r2SCAN+D3(BJ)-ATM gives InAl3P2Sb2 (P3m1) a harmonic average of the effective mass of holes over crystal directions of 0.278 m0.
LDA gives CoPt$_{3}$ (#12) (remark: doubtful: it includes the strain energy of another functional's geometry) an E$_{form}$ of 0.01 eV atom⁻¹.
PET-OMat-S (machine-learned potential) predicts that Cd$_{2}$Zn$_{3}$Te$_{5}$ (#119) (remark: without LO-TO splitting) has an ω$_{max}$(Γ) of 183 1/cm.
r²SCAN predicts that SnSiGe2 (P3m1) has a density of states within about 0.2 eV of the Fermi energy of 0.047 states/eV per atom.
Measurements on Fe (Fm-3m) at ambient pressure find a volume of 11.58 Å³/atom (diffraction). PET-OMAD-S (machine-learned potential) gives Fe (#225) (at 5 GPa) a mean atomic volume of 9.7 Å^3/atom.
HSE06 gives SnZr$_{3}$CGe$_{3}$ (#156) (remark: without LO-TO splitting) an ω$_{max}$(Γ) of 668 1/cm.
MACE-MPA-0+D3(BJ) (machine-learned potential) predicts that K$_{3}$AlGa$_{2}$Sb$_{3}$H$_{3}$ (#8) has a transverse sound velocity v$_{t}$ of the polycrystalline aggregate of 2.000 km/s and a Debye characteristic temperature from elastic data of 227.6 K.
r²SCAN predicts that YAs$_{2}$P (#6) has a mass per unit volume of 5.286 g/cm^3, a mean nearest-neighbor separation of 2.497 Å, a lattice constant a of 4.001 Å, a unit-cell edge length b of 3.918 Å, a c-axis lattice parameter of 5.724 Å and a conventional unit-cell parameter β of 109.2 degrees.
Stillinger-Weber (force field) gives CdHg$_{2}$ZnS$_{3}$Se (#6) a transverse sound velocity v$_{t}$ of the polycrystalline aggregate of 2.110 km/s and a Debye characteristic temperature from elastic data of 242.4 K.
RPA@PBEsol gives TiIrCoIn (#216) (remark: doubtful: it includes the strain energy of another functional's geometry) an E$_{form}$ of -0.44 eV atom⁻¹.
PET-MAD-S 1.6 (machine-learned potential) predicts that TiNb$_{2}$ (#65) (remark: without LO-TO splitting) has an ω$_{max}$(Γ) of 222 1/cm.
HSE06 predicts that Mg$_{2}$Nb$_{2}$Se$_{7}$ (#12) has a softest optical mode frequency at q = 0 (negative if unstable) of -134.1 1/cm.